C2H2AgN3 (P-1): theory against experiment

Volume
- calculated, r2SCAN+rVV10: 11.47 Å³/atom
- experiment: 12.23 Å³/atom (293 K, diffraction)